Calculated properties

compound  symmetry  case  experiment  theory  volume per atom [Å³ per atom]
LaLuF6  P2/m  ε_[010] = +0.8%, uniaxial  -  SevenNet-l3i5 (machine-learned potential)  16
In3GaP2As2  R3m  -  -  r²SCAN  26
Ge2STe  Cm  +2% biaxial strain in the (001) plane  -  SevenNet-0 (machine-learned potential)  27
strontium aluminum niobate  P4/mmm  -  -  GGA-PBEsol  12
CdHgZnTe3  P3m1  ε_[11-20] = -0.8%, uniaxial  -  PET-OMAD-S (machine-learned potential)  32
HfTiNbN3  I4mm  -  -  SevenNet-l3i5 (machine-learned potential)  11
YSi2  P6/mmm  -  volume 17.71 Å³/atom (diffraction)  GGA-PBE  19
ZrMoN2  Pnnm  -  -  GGA-PBEsol  11
zinc-blende GaAs  F-43m  -  volume 22.59 Å³/atom (diffraction)  r2SCAN+D3(BJ)  23
In6P5As  C222  (001) biaxial strain, ε = -1.6%  -  DFT-LDA  25
LiMnVO4  Cmcm  -  volume 11.45 Å³/atom (297 K, diffraction)  PBE+U  12
LaY3Ni4Si4  P4mm  -  -  GGA-PBE  18
titanium monosilicide  Cmmm  (010) biaxial strain, ε = +0.8%  -  GGA-PBEsol  14
Pt2PdNiGe4  Pm  -3% uniaxial strain along [001]  -  GGA-PBE  16
InGaBAs3  P3m1  -  -  PET-OMAD-S (machine-learned potential)  21
Cu6InBi  Pmm2  +1.5% biaxial strain in the (001) plane  -  GGA-PBE  16
ordered Sr0.5Ca0.5RuO3  I-42m  ε_[100] = +3%, uniaxial  -  GGA-PBE  12
ordered NiS0.5Se0.5  P-6m2  at p = 4.5 GPa  -  PET-MAD-S 1.6 (machine-learned potential)  14
TiNbAlC  P-6m2  -0.8% biaxial strain in the (0001) plane  -  GGA-PBEsol  14
ordered In0.5Al0.5N  I-42d  -  -  MACE-MPA-0+D3(BJ) (machine-learned potential)  13
ordered Hf0.5Ti0.5Se2  R-3m  at p = 6 GPa  -  GGA-PBEsol  19
Mg2In2O5  P6_3/mmc  (11-20) biaxial strain, ε = -1%  -  r²SCAN  13
InMnO3  P63/mmc  -  -  MACE-MPA-0 (machine-learned potential)  12
Al2NP  P3m1  -1.5% biaxial strain in the (0001) plane  -  optB88-vdW  15